Calculated properties

Task: estimate the r2SCAN+D4 result for Ba2CaZnO4 [Cmmm, No. 65].
Answer: electron effective mass m* 0.36 m_0

Q: What does PET-MAD-S 1.6 (machine-learned potential) give for Ir7In [Fm-3m, No. 225]?
A: The volume is 14.7 Å³/atom.

Task: estimate the PET-OMat-S (machine-learned potential) result for In3Se2S2 [C2/m, No. 12] (-1.5% biaxial strain in the (001) plane).
Answer: strain energy 2.962 meV per atom and direction-averaged in-plane stress σ_ip (positive for tension) -1.312 GPa

Q: What does PBEsol give for MoPt2 [Immm, No. 71] (-0.5% uniaxial strain along [100]) (remark: without LO-TO splitting)?
A: The ω_max(Γ) is 186 1/cm.

Task: estimate the LDA result for TlInS [Cmcm, No. 63] (-2.4% biaxial strain in the (001) plane, other dimensions held).
Answer: electronic DOS in a window of about ±0.2 eV centered on the Fermi energy 0.194 states/eV per atom, strain energy 10.54 meV per atom and direction-averaged in-plane stress σ_ip (positive for tension) -2.949 GPa

Task: estimate the PBEsol result for Hg5SSe2Te2 [R3m, No. 160].
Answer: volume 30.3 Å³/atom

Task: estimate the PBEsol result for CsNaZnS2 [I-4m2, No. 119] (remark: without LO-TO splitting).
Answer: ω_max(Γ) 351 1/cm

Q: What does HSE06 give for ZrNb2Si2 [P4/mbm] (remark: without LO-TO splitting)?
A: The ω_max(Γ) is 464 1/cm.

Task: estimate the HSE06@PBE result for NaTaN2 [R-3m, No. 166] (at 7.5 GPa).
Answer: calculated E_g^dir 3.200 eV

Task: estimate the HSE06 result for AgAlSiTe2Se2 [C2, No. 5].
Answer: calculated bandgap 2.54 eV

Task: estimate the vdW-DF2 result for FeB [Cmcm].
Answer: electronic DOS in a window of about ±0.2 eV centered on the Fermi energy 0.822 states/eV per atom, average Fermi velocity 2.699 10⁵ m/s, spin polarization near the Fermi level -45.48 % and max. atomic spin moment m_s 1.482 μ_B
In the lab, FeB (Pnma) shows an ordered moment of 1.1 μB (for Fe, 4 K, magnetisation).

Q: What does r²SCAN give for NbNiAl [F-43m, No. 216]?
A: The formation energy from the elements is -0.41 eV per atom.

Q: What does rVV10 give for TiPtS3Se [P3m1, No. 156] (-1.6% biaxial strain in the (0001) plane)?
A: The electronic DOS in a window of about ±0.2 eV centered on the Fermi energy is 0.241 states/eV per atom, the strain energy is 5.090 meV per atom and the direction-averaged in-plane stress σ_ip (positive for tension) is -2.526 GPa.

Q: What does PBEsol give for RbKCa2P2 [P4mm, No. 99]?
A: The lowest ω_opt(Γ) (< 0 if imaginary) is 50.84 1/cm, the mean high-frequency relative permittivity is 5.604 and the direction-averaged n(0) is 2.367.

Task: estimate the r²SCAN result for SrNbP2O8 [C2/m, No. 12].
Answer: electronic DOS in a window of about ±0.4 eV centered on the Fermi energy 0.369 states/eV per atom

Q: What does EAM (force field) give for L12 Ni3Al (+2% uniaxial strain along [001], other dimensions held)?
A: The strain energy is 3.487 meV per atom and the uniaxial stress (tension positive) is 5.118 GPa.